Crystal	Space group	Case	observed	Functional	Computed energy band gap [eV]
niobium iron antimonide half-Heusler	-	-	band gap 0.41 eV (room-temperature FTIR reflectance)	TPSS	0.60
otavite (cadmium(II) carbonate)	R-3c, rhombohedral	-	-	PBEsol	2.75
ZnO	F-43m	-4.5% uniaxial strain along [111], other dimensions held	unstrained ZnO (zinc blende, F-43m): band gap 3.27 eV	SCAN	1.09
TiCuAl	P3m1, trigonal	on the lattice of NiCuAl	-	PBEsol	0.00
half-Heusler lithium zinc arsenide	F-43m, cubic	-	band gap 1.51 eV	r²SCAN+D3(BJ)	1.34
AlBAs2	P-4m2, tetragonal	+2% biaxial strain in the (001) plane, other dimensions held	-	PBEsol	0.59
c-boron nitride	-	+1% biaxial strain in the (111) plane	unstrained BN (zincblende, F-43m): band gap 6.4 eV (300 K, indirect)	HSE06@PBE	5.81
ordered Ga0.5Al0.5As	P3m1, trigonal	at 4 GPa	-	HSE06	1.85
Hf2Pd	I4/mmm	+0.5% biaxial strain in the (001) plane	-	PBEsol	0.00
zinc-blende cadmium monosulfide	-	-	band gap 2.5 eV (cubic, direct)	r²SCAN+D4	1.56
B1 lead monotelluride	-	+2.25% biaxial strain in the (001) plane	unstrained PbTe (rock-salt, Fm-3m): band gap 0.3 eV	PBE0	1.67
In3P2As	I-4m2, tetragonal	-	-	r²SCAN	0.69
ordered Cs0.75Na0.25Cl	Pm-3m, cubic	-	-	HSE06@PBE	5.35
MgGeN2 (magnesium germanium nitride)	P3m1, trigonal	+1.5% biaxial strain in the (0001) plane	MgGeN2 (Pna21): band gap 4.28 eV (film, optical transmittance)	HSE06	1.24
TiZr2N3	I4/mmm	on the lattice of HfZr2N3	-	LDA	0.00
MgO (magnesium monoxide)	Fm-3m, cubic	at 1.5 GPa	MgO (magnesia, Fm-3m) at ambient pressure: band gap 7.8 eV	LAK	6.04
W5Nb3	R32, rhombohedral	-	-	AM05	0.00
zinc-blende aluminium arsenide	-	-1% uniaxial strain along [001]	unstrained AlAs (F-43m): band gap 2.16 eV (298 K)	LDA	1.27
YAuO2	P63/mmc, hexagonal	-	-	HSE06	3.29
cubic zinc monoselenide	-	at 1.5 GPa	ZnSe (cubic, F-43m) at ambient pressure: band gap 2.67 eV (300 K)	HSE06@PBE	2.48
CaMgGe	F-43m, cubic	-	-	HSE06@PBE	1.11
rock-salt sodium bromide	-	-	band gap 7.5 eV (rock-salt, approximate)	GW (G0W0@PBE)	6.65
L10 PdAu	-	-	-	PBEsol	0.00
B3 aluminium antimonide	-	+4.5% biaxial strain in the (001) plane	unstrained AlSb (zincblende, F-43m): band gap 1.62 eV	PBE	0.61